Calculated properties

1. Rh3SmC in Pm-3m: r²SCAN (remark: doubtful: the cell isn't fully relaxed) magnetization M 1.03 μ_B/atom
2. MgNiO2 in Pmmm: TASK magnetization M 0.00 μ_B/atom
3. MnNa3H6 in R-3, (11-20) in-plane biaxial strain of -3.6%, no out-of-plane cell relaxation: LDA magnetization M 0.20 μ_B/atom
4. Zn2AuErY2 in P-3m1: HSE12 magnetization M 0.53 μ_B/atom
5. RuNa2Br6 in R-3: PBEsol magnetization M 0.22 μ_B/atom
6. SnTiCu2O6 in Pmm2: v2-sregTM (remark: not the ground state) magnetization M 0.20 μ_B/atom
7. CeRbS2 in R-3m, uniaxial strain ∥ [1-100]: +2.4%: PBEsol magnetization M 0.25 μ_B/atom
8. CuCo2Nb in Fm-3m, in the NbCo2Al lattice: LDA magnetization M 0.00 μ_B/atom
9. SrCuO6I in P312, +1.5% uniaxial strain along [1-100], other dimensions held: r²SCAN (remark: doubtful: two programs disagree under PBEsol) magnetization M 0.22 μ_B/atom
10. CuSeO3 in P-1, external pressure of 8 GPa: rVV10 (remark: not the ground state) magnetization M 0.20 μ_B/atom; vs expt.: CuSeO3 (Pnma) at ambient pressure: saturation moment per atom 0.14 μB (powder, magnetometry)
11. MoKCs2BrF5 in I4mm: r²SCAN magnetization M 0.30 μ_B/atom
12. OsRbF6 in R-3m: HSE06 magnetization M 0.38 μ_B/atom
13. Fe2Cu4SiGeS8 in Pm: r²SCAN magnetization M 0.50 μ_B/atom
14. Al4Ru3Fe in P4/mmm, in the FeNi3Al4 lattice: PBEsol magnetization M 0.07 μ_B/atom
15. Sr2CoZnO2Se2 in P3m1, -0.5% uniaxial strain along [11-20]: HSE06 (remark: not the ground state) magnetization M 0.38 μ_B/atom
16. cubic MnZrF6 in Fm-3m, +0.5% biaxial strain in the (001) plane: r²SCAN+rVV10 magnetization M 0.62 μ_B/atom
17. MgScCoNi3 in R3m: r²SCAN+rVV10 magnetization M 0.38 μ_B/atom
18. MnPb2I6 in P-31m: r²SCAN magnetization M 0.56 μ_B/atom
19. Hf2FeLiO6 in R3, in the LiFeTi2O6 lattice: HSE06 magnetization M 0.50 μ_B/atom
20. MnFe2Si in Fm-3m, -1.6% biaxial strain in the (110) plane: MVS magnetization M 1.60 μ_B/atom; vs expt.: unstrained MnFe2Si (Fm-3m): saturation moment per atom 0.4625 μB (2 K, spontaneous magnetization)
21. GaMnGe in P4/nmm: rVV10 magnetization M 0.68 μ_B/atom; vs expt.: saturation moment per atom 0.553 μB (Cu2Sb type)
22. CrTiNa2S4 in P2/m: r²SCAN magnetization M 0.50 μ_B/atom
23. Co4Al3Si in Im-3m: r²SCAN+rVV10 magnetization M 0.21 μ_B/atom
24. InNi5 in Cmmm: HSE06 (remark: doubtful: it relaxed to a cell whose proportions differ from the given one's by over 8%) magnetization M 0.59 μ_B/atom